1. WRu2Zn (P4/mmm), (110) surface, 4.3 Å film: MACE-MPA-0 (machine-learned potential) surface energy 2.2 J/m2
2. tetragonal KRh2As2 (I4/mmm), (101) slab, slab thickness = 11.4 Å: PET-OMat-S (machine-learned potential) surface energy 0.8 J/m2
3. monoclinic Ca2GdYLi4Pb4 (C2/m): r2SCAN volume 25 Å³/atom
4. orthorhombic Mg2C3 (magnesium sesquicarbide) (Pnnm), (100) slab, slab thickness = 13.2 Å: LDA (remark: doubtful: it includes the strain energy of another functional's geometry) surface energy 1.6 J/m2
5. monoclinic Ag5Cu3 (C2/m): PBEsol volume 15 Å³/atom
6. monoclinic Ga3Al5As8 (Pm): HSE06 calculated widest gap near the Fermi level 2.112 eV, calculated gap between filled and empty levels 2.112 eV
7. CaAu2In2 (I4/mmm), (100) surface, 8.6 Å film: rMS-RPBEl density of states within about 0.2 eV of the Fermi level 0.592 states/eV per atom
8. A15 V3Au, substitutional zinc impurity at the gold site, on 1 of 8 sublattice sites: HSE06 substitution energy -0.1 eV
9. monoclinic AcLaTl2Te2Se2 (P2/m): SevenNet-l3i5 (machine-learned potential) transverse speed of sound in a polycrystal 1.373 km/s, elastic Debye temperature 136.1 K
10. tetragonal MgHf4Zr5 (P4/mmm), (110) slab, slab thickness = 8.9 Å: HSE06 (remark: doubtful: it includes the strain energy of another functional's geometry) surface energy 1.5 J/m2
11. trigonal HfZr2S4Se2 (P3m1), substitutional vanadium impurity at the hafnium site, on 1 of 4 sublattice sites: r²SCAN+D3(BJ)-ATM net spin moment of the cell 1.044 μB, largest spin moment on one atom 1.445 μB
12. Ba5Mg4Ga, slab model of the (110) surface, thickness ≈ 9 Å, indexed as {110} in the underlying cubic cell, Ge substituted for the outermost Ga: PBEsol mean distance to the nearest neighbour 3.520 Å, height between the outermost atoms 6.134 Å, distance from a replaced site to the nearest atom of the rest of the film 3.289 Å
13. Au5AgZn4 (P4/mmm), (110) surface, 6.4 Å film: LDA density of states within about 0.2 eV of the Fermi level 0.311 states/eV per atom
14. monoclinic Mo2As2P (Cm): PBEsol density of states within about 0.4 eV of the Fermi level 0.416 states/eV per atom, energy of mixing from Mo2P3 and Mo2As3 in the C2/m structure 6.601 meV/atom
15. tetragonal MnSn4Te5 (I4), neutral tellurium vacancy (next to 1 Mn and 5 Sn), cell size N_atoms = 30: r2SCAN (remark: not the ground state; doubtful: the moment doesn't fit the electron count, so bands are partly filled on this k-mesh) net spin moment of the cell 12.88 μB, largest spin moment on one atom 4.336 μB
16. ilmenite-type lithium niobate (R-3), substitutional nickel impurity at the lithium site, on 1 of 8 sublattice sites: DSH calculated widest gap near the Fermi level 5.641 eV, calculated gap between filled and empty levels 0.000 eV, net spin moment of the cell 1 μB, largest spin moment on one atom 1.834 μB; vs observed: undoped LiNbO3 (R3c): band gap = 3.95 eV (optical absorption)